* BaS2 (space group P63/mmc): HSE06+D3 calculated smallest direct band-gap energy Eg,dir 3.16 eV, calculated E_gap with SO coupling 3.11 eV, density 3.42 g/cm3, energy above the convex hull of competing phases 205 meV per atom; vs observed: BaS2 (C2/c): band gap 2.72 eV (nanostructure, diffuse reflectance); BaS2 (YbS2 type, C2/c): density 3.84 g/cm³ (single crystal, X-ray density, X-ray diffraction)
* Ca2LaGa3ZrSi2O14 (space group C2), temperature: 300: PET-MAD, anharmonic (SCPH), on a structure that the potential relaxed and DFT didn't static frequency of the softest supercell mode at 300 K from SCPH with an MLIP 44 cm^-1, lowest static phonon frequency among unit-cell-doubling modes at 300 K from SCPH using a machine-learning interatomic potential 44 cm^-1, static frequency of the lowest Γ-point optical phonon, if polar, at 300 K from SCPH with a machine-learned potential 63 cm^-1, lattice anharmonicity σ for thermal plus zero-point displacements at 300 K by SCPH with a machine-learning force field 0.22, vibrational free energy at 300 K from SCPH with a machine-learned potential 45.5 meV per atom, temperature above which the structure is dynamically stable by SCPH with a machine-learning interatomic potential 0.0 K
* Si9O17 (space group P31): DD-r²SCANH calculated band gap Eg 5.3 eV
* Ba16Hf8S35 (space group P1): r²SCAN+rVV10 density 4.95 g/cm3, energy above the convex hull of competing phases 24 meV per atom, crystal binding energy relative to isolated atoms 5.46 eV/atom
* ordered PtIn0.5Ga0.5 (space group P-6m2): r²SCAN magnetization M 0.0 μB/atom
* KPt2Te3 (space group R-3m): r²SCAN+rVV10 shear elastic modulus 16 GPa, Young's modulus E 40 GPa
* Li3B3Te2O12 (space group Ia-3d): r²SCAN shear elastic modulus 97 GPa, Young's modulus E 246 GPa
* Ba4SiN4 (space group P-43n): r²SCAN+rVV10 bulk elastic modulus 74 GPa
* Th3Os4Si4 (space group I-43m): r²SCAN formation enthalpy -0.7 eV/atom
* Ca3Ag2Ga9 (space group Immm): r²SCAN formation enthalpy -0.4 eV/atom
* Ca7Mn16BeAs16 (space group Pm), (110) slab: r²SCAN surface energy per unit area 0.9 J m⁻²
* Co7Ge2 (space group Cmcm): r²SCAN maximum local magnetic moment 1.65 Bohr magnetons, μ0M 1.22 T, absolute value of the spin polarization at EF 50 %, energy of the lowest non-ferromagnetic order relative to the ferromagnetic state 34 meV per magnetic atom
* SrSn2TeSe2 (space group P-3m1): r²SCAN+rVV10 shear elastic modulus 28 GPa, Young's modulus E 71 GPa
* Li3Ca2Rh9As7 (space group P-6): r²SCAN+rVV10 density 7.79 g/cm3, energy above the convex hull of competing phases 12 meV per atom, crystal binding energy relative to isolated atoms 4.73 eV/atom, DOS at the Fermi level 0.46 per eV per atom
* ScCo7Ga16 (space group I4/mmm): r²SCAN bulk elastic modulus 104 GPa
* CoNi3 (space group R-3m), (0001) surface, slab: large: BEEF-vdW, on RPBE's structures O adsorption energy (BEEF-vdW) 0.31 eV
* Cu3Be8Zn (space group R3m): r²SCAN formation enthalpy -0.1 eV/atom
* CuSbAs2 (space group I-42d), (112) slab: r²SCAN+rVV10 surface energy per unit area 0.6 J m⁻²
* IrSb2 (space group Pa-3), (100) slab: r²SCAN+rVV10 vacuum work function 4.5 eV
* TaMnSb (space group I4/mmm): r²SCAN maximum local magnetic moment 3.94 Bohr magnetons, μ0M 0.78 T, absolute value of the spin polarization at EF 12 %, energy of the lowest non-ferromagnetic order relative to the ferromagnetic state 43 meV per magnetic atom
* DyRh2B2 (space group I4/mmm), (103) slab: r²SCAN vacuum work function 4.0 eV
* ordered PtSb0.5As1.5 (space group P21), (010) slab: r²SCAN+rVV10 surface energy per unit area 1.3 J m⁻²
* K5SbTe (space group P63/mmc): HSE06+D3 V/N 41 A^3/atom
* Mg9In2O12 (space group C2/m): HSE calculated band gap Eg 4.9 eV